Simulation summary

Calculations on the cesium molybdenum thallium fluoride Cs2MoTlF6 [No. 225] with r2SCAN+D3(BJ) yield a net magnetization of 0.30 μB per atom.
With r2SCAN+D3(BJ), we obtain for a sheet of Bi2Sb2SeTe5 [Pm] (2 layers) a calculated band gap of 0.69 eV.
Calculations on ordered AlIn0.5Ga0.5O3 [No. 146] with MS2 (remark: doubtful: it includes the strain energy of another functional's geometry) yield an enthalpy of mixing ΔH_mix from the R3c end members AlInO3 and AlGaO3 of 12.22 meV per atom.
With DFT (r2SCAN), we obtain for ordered Cs1.5K0.5PO3F [No. 31] (remark: doubtful) an orientationally averaged effective hole mass (harmonic average) of 6.243 m_0.
Calculations on ZrTiSi4 [Amm2] with DFT (LDA) yield a N(E) within ~0.2 eV of E_F of 0.228 states/eV per atom.
Calculations on ordered W0.5Mo0.5N [No. 58] with DFT-PBE yield an atomic volume of 10.2 Å^3/atom.
Calculations on a neutral H interstitial in LiYNCl [R3m] (28-atom cell) with DFT-PBE yield a total magnetic moment per cell of 1 μB and a maximum local spin moment of 0.164 μB.
Calculations on HfSn2GeO8 [No. 10] with MACE-MPA-0 (machine-learned potential) yield an atomic volume of 11.9 Å^3/atom.
Calculations on the (10-10) face of cobalt nickel arsenide CoNiAs2 [No. 164] (9.4 Å film) with DFT-PBE yield an E_surf of 0.88 J m⁻².
Calculations on neutral Ni_Co in intermetallic CoNi [No. 166] (32-atom cell) with DFT (r2SCAN) yield a N(E) within ~0.4 eV of E_F of 1.003 states/eV per atom, a spin polarization near the Fermi level of -75.75 %, a total magnetic moment per cell of 39.57 μB and a maximum local spin moment of 1.912 μB.
With DFT-PBEsol, we obtain for the lanthanum chromium germanide LaCrGe3 [No. 194] an a-axis length of 6.126 Å and a cell parameter along the c axis of 5.651 Å. Experiment gives LaCrGe3 (P63/mmc) a = 6.2, c = 5.766 Å (295 K, diffraction).
With HSE06@PBE, we obtain for Ge2N2O [No. 36] a calculated largest gap near E_F of 4.265 eV and a calculated HOMO-LUMO gap of 4.265 eV.
Calculations on Ge3SSeTe [Cm] with DFT-PBE yield an a-axis length of 17.64 Å, a unit-cell edge length b of 4.006 Å, a cell parameter along the c axis of 4.259 Å, a ρ of 5.099 g/cm³, an avg. NN distance r_NN of 2.616 Å and a cell angle beta (conventional cell) of 98.97 °.
With RPBE, we obtain for intermetallic NiFe [No. 123] a net magnetization of 1.62 μB per atom. In the lab, NiFe (alloy, Fm-3m) shows a saturation moment per atom of 1.64 μB (magnetic induction).
Calculations on the (100) face of ordered Si0.5Ge0.5C [No. 115] (7.9 Å film, hydrogen-capped) with SCAN yield a calculated E_g (direct) of 2.577 eV.
With DFT-PBE, we obtain for the (001) face of rutile GeO2 (8.7 Å film) a valence band maximum below the vacuum level of 7.05 eV.
Calculations on the (010) face of Ti2HfCN2 [No. 71] (6.6 Å film) with DFT (r2SCAN) yield a work function Φ of 2.82 eV.
With B3LYP+D3(BJ)-ATM, we obtain for the (11-20) face of ordered Sc0.5In0.5N [No. 156] (3.6 Å film) a valence band maximum below the vacuum level of 5.22 eV.
Calculations on neutral As_Cd in ordered CdSnAs0.5P1.5 [No. 5] (32-atom cell) with DFT (r2SCAN) yield a calculated HOMO-LUMO gap of 0.000 eV.
With PW91, we obtain for the (11-20) face of intermetallic RuIr [No. 187] (6.8 Å film) a N(E) within ~0.2 eV of E_F of 1.413 states/eV per atom.
With DFT (LDA), we obtain for Ti2WMoS8 [P3m1] (remark: doubtful) a N(E) within ~0.4 eV of E_F of 0.221 states/eV per atom.
With rSCAN, we obtain for a sheet of 2H-WSSe [P63mc] (1 layer) (remark: doubtful: it includes the strain energy of another functional's geometry) an enthalpy of formation of -0.77 eV atom⁻¹.
With DFT-PBEsol, we obtain for the (11-20) face of titanium platinum nickel germanide Ti2PtNiGe2 [No. 160] (8.1 Å film) an electron affinity of 4.16 eV.
Calculations on the (110) face of zinc-blende AlN (9.3 Å film) with WC (remark: doubtful: it includes the strain energy of another functional's geometry) yield an E_surf of 2.43 J m⁻².
Calculations on a neutral Zr interstitial in Hf3ZrO8 [Pmm2] (24-atom cell, from the pure elements) with optB86b-vdW (remark: doubtful: it includes the strain energy of another functional's geometry) yield a formation energy E_f of 2.96 eV.
With PBE+D3(BJ), we obtain for a freestanding sheet of GaSbTe3 [No. 160] (1 layer) (remark: doubtful) a work function Φ of 4.55 eV.
With DFT (LDA), we obtain for Heusler TiCo2Sn [Fm-3m] a N(E) within ~0.2 eV of E_F of 0.776 states/eV per atom, a mean Fermi velocity ⟨v_F⟩ of 2.008 10⁵ m/s, a spin polarization near the Fermi level of -12.48 % and a maximum local spin moment of 0.865 μB. Experiment gives it an ordered moment of 1.03 μB (for Co, Moment per Co).
With DFT (LDA), we obtain for S_N in HfNbCN [No. 160] (1 in 7) a N(E) within ~0.4 eV of E_F of 0.321 states/eV per atom.
With MACE-MPA-0 (machine-learned potential), we obtain for Ba2SrCaTi4O12 [Imm2] an enthalpy of formation of -3.25 eV atom⁻¹.
Calculations on C_N (next to 1 Nb and 3 Ti) in niobium titanium nitride NbTiN2 [No. 156] (5.56% C) with DFT-PBE yield a N(E) within ~0.4 eV of E_F of 0.533 states/eV per atom.
Calculations on a neutral Ag-on-La antisite in LaAg2 [Fd-3m] (24-atom cell, Ag-rich) with PET-OMAD-S (machine-learned potential) yield a formation energy E_f of 0.03 eV.
Calculations on ordered Cs0.25K0.75NaSe [No. 215] with PET-OMAD-S (machine-learned potential) yield an atomic volume of 33.4 Å^3/atom.